formula  symmetry  case  lab value  theory  remark  result
tetragonal Mn₂GeSe₄  I4̄2m  -2.4% uniaxial strain parallel to [001]  unstrained Mn2GeSe4 (Pnma): volume 23.35 Å³/atom (diffraction)  GGA-PBEsol  -  volume 24.0 Å³/atom
HfO2  Pca21  -  HfO2 (PbCl2 type, Pnma): bulk modulus 340 GPa  GGA-PBEsol  -  bulk modulus 230 GPa
Ba2Al2O5  P4/mmm  at 10 GPa  -  HSE  -  electron effective mass 0.65 m_e
monoclinic Mo₃TaS₇Te  Pm  -  -  rev-vdW-DF2  -  density of states within about 0.4 eV of the Fermi level 0.348 states/eV per atom
Mg3CdHf4Pt6  Pm  -  -  GGA-PBEsol  -  formation energy -0.82 eV/atom
HfZr2S3Te3  Cm  -1.2% biaxial strain in the (001) plane  -  DFT-LDA  -  density of states within about 0.2 eV of the Fermi level 0.191 states/eV per atom
tetragonal BaLaAlO₄  I4mm  -  -  WC  -  volume 13.4 Å³/atom
hexagonal Hf₃Pd₂Al₃  P6̄2m  -3% uniaxial strain parallel to [11̄00]  -  r²SCAN  -  volume 18.2 Å³/atom
monoclinic La₂OsRu₂Ni  C2/m  -  -  optPBE-vdW  -  formation energy -0.25 eV/atom
Y3FeAl5  P-62m  -  -  HSE  not the ground state  density of states within about 0.2 eV of the Fermi level 0.289 states/eV per atom; spin polarisation near the Fermi level -7.86 %; largest spin moment on one atom 3.102 μB
monoclinic CdSnSTe  P2₁/m  -  -  r²SCAN  -  volume 26.5 Å³/atom
tetragonal RhCu  I4₁/amd  -  -  optPBE-vdW  -  volume 13.3 Å³/atom
orthorhombic Rb₂CuBrCl₂I  Amm2  -  -  M08-SO  not the ground state  calculated band gap 4.80 eV
orthorhombic ordered Ga₀.₅Al₀.₅P₀.₅As₀.₅  Pmm2  (001) biaxial strain, ε_∥ = -3%, ε_⊥ = 0  -  MS2  -  energy relative to the unstrained cell 24.88 meV/atom; mean in-plane stress, positive in tension -6.499 GPa
rhombohedral Ca₂Cu₃Ga  R3̄m  -  -  SevenNet-l3i5 (machine-learned potential)  -  formation energy -0.23 eV/atom
Ir7Al3  C2/m  -2% biaxial strain in the (010) plane  -  MS-PBEl  -  density of states within about 0.2 eV of the Fermi level 0.458 states/eV per atom